Simulation summary

Task: estimate the r2SCAN result for Mg₂HgZn₂Se₅ (space group I4̄m2).
Answer: formation energy -1.0 eV/atom

Q: What does r2SCAN give for ZrGaAl2 (space group I4/mmm)?
A: The volume is 17 Å³/atom.

Q: What does vdW-DF-cx give for Pb₅STe₄ (space group R3̄m) (remark: doubtful)?
A: The electron effective mass is 0.14 m_e.

Experiment gives LaFeO3 (orthorhombic perovskite, Pnma) an ordered moment of 4.6 μB (for Fe).
Task: estimate the PBEsol result for lanthanum iron oxide (LaFeO₃) (space group R3̄c) (spins up-down-up-down) (remark: doubtful).
Answer: largest spin moment on one atom 3.354 μB and energy relative to the parallel start 287.7 meV per Fe atom

Task: estimate the r²SCAN0 result for In2Ga2PSb3 (space group P3m1).
Answer: volume 29 Å³/atom

Task: estimate the PET-OMat-S (machine-learned potential) result for PdNi₂ (space group C2/m) (remark: without LO-TO splitting).
Answer: highest zone-center phonon 259 cm-1

Q: What does HSE06 give for SrZnSn (space group P6̄m2)?
A: The theoretical band gap is 0.0 eV.

Task: estimate the HSE06 result for MgLa₄Ag₂Zn (space group R3̄m).
Answer: volume 29 Å³/atom

Q: What does PET-OMat-S (machine-learned potential) give for Ti₃NbRu₂ (space group P4/mmm) (on the lattice of Ti3NbCo2)?
A: The bulk modulus is 222 GPa.

Task: estimate the PBEsol+SOC result for CoFe₇ (space group Fm3̄m) (remark: doubtful).
Answer: magnetic moment 0.4 μB/atom

Task: estimate the mBEEF result for MoFeB2 (space group Pnma) (remark: doubtful: it includes the strain energy of another functional's geometry).
Answer: formation energy -0.2 eV/atom

Task: estimate the r2SCAN result for Hf3NbCN3 (space group Amm2).
Answer: density 12.20 g/cm³, mean distance to the nearest neighbour 2.232 Å, lattice constant a 3.199 Å, lattice constant b 6.410 Å, lattice constant c 9.060 Å and mean distance from the Hf site to its 6 nearest neighbours 2.258 Å

Task: estimate the LDA result for Hf2Co2Ag (space group P4/mbm).
Answer: volume 15 Å³/atom

Q: What does PBEsol give for Zr₂Ni₄ZnAl (space group P3̄m1)?
A: The lowest optical phonon at the zone centre (negative if imaginary) is 109.8 cm⁻¹.

Task: estimate the rVV10 result for carbon bisulfide (CS₂) (space group P4₂/mnm).
Answer: volume 26 Å³/atom

Task: estimate the WC result for MnRuZnGa (space group F4̄3m) (spins up-up-down-down).
Answer: theoretical band gap 0.0 eV

Experimentally, C10H8N6 (P21) has a = 5.541, b = 8.931, c = 10.292 Å (single crystal, 172 K, single-crystal X-ray diffraction, on the paper's own axes).
Task: estimate the HSE06+D3 result for C₁₀H₈N₆ (space group P2₁) (at 1 GPa).
Answer: lattice constant a 5.427 Å, lattice constant b 8.641 Å, lattice constant c 10.03 Å, density 1.502 g/cm³, mean distance to the nearest neighbour 1.161 Å and shortest distance from H to its first shell of neighbours 1.074 Å

Task: estimate the PBEsol+D3(BJ) result for CaAg₂ (space group P6/mmm) (remark: doubtful: it relaxed to a cell whose proportions differ from the given one's by over 8%).
Answer: lowest optical phonon at the zone centre (negative if imaginary) 51.65 cm⁻¹

Task: estimate the PBEsol+SOC result for Mg₂PdAl (space group P4/mmm).
Answer: density of states within about 0.2 eV of the Fermi level 0.346 states/eV per atom

Q: What does Stillinger-Weber (force field) give for Cd₄ZnSTeSe₃ (space group C2) (+1.6% uniaxial strain along [010])?
A: The volume is 27 Å³/atom.

Q: What does SevenNet-0 (machine-learned potential) give for CrOs₃Al₂ (space group Cmmm)?
A: The lowest optical phonon at the zone centre (negative if imaginary) is 41.16 cm⁻¹.

Task: estimate the rVV10 result for NiCuAl (space group Imma) (at 1.5 GPa).
Answer: volume 13 Å³/atom

Task: estimate the M06-SX result for Sc₆MnZnN₂ (space group R32).
Answer: theoretical band gap 0.0 eV

Q: What does LDA give for Mn₃NP (space group Cmcm) (spins ferromagnetic)?
A: The magnetic moment is 1.1 μB/atom.

Q: What does r2SCAN give for SnSi₈C (space group R3m)?
A: The volume is 19 Å³/atom.

Q: What does r2SCAN give for NiPt3Si8 (space group Pm-3m)?
A: The lattice constant a is 5.679 Å, the density is 7.875 g/cm³, the mean distance to the nearest neighbour is 2.404 Å, the shortest distance from Ni to its first shell of neighbours is 2.375 Å and the longest distance from Ni to its first shell of neighbours is 2.375 Å.

Q: What does WC give for Co₅Ni (space group Cmmm) (+1.6% uniaxial strain along [100])?
A: The density of states within about 0.2 eV of the Fermi level is 1.131 states/eV per atom, the spin polarisation near the Fermi level is -73.77 % and the largest spin moment on one atom is 1.719 μB.

Task: estimate the HSE06 result for MgAu5Zn2 (space group I4/mmm) (on the lattice of MgAu5Ag2).
Answer: theoretical band gap 0.0 eV

Task: estimate the HSE06 result for W₂Ta₃Ni (space group P4/mmm).
Answer: bulk modulus 243 GPa

Task: estimate the MACE-MPA-0 (machine-learned potential) result for MnRhAu (space group P4/nmm).
Answer: lowest optical phonon at the zone centre (negative if imaginary) 52.21 cm⁻¹

Q: What does rMS-RPBEl give for InSc₃N₃Sb (space group P3m1)?
A: The density of states within about 0.2 eV of the Fermi level is 0.289 states/eV per atom.

Q: What does PBEsol give for NbCo₂Cu (space group I4/mmm)?
A: The formation energy is -0.1 eV/atom.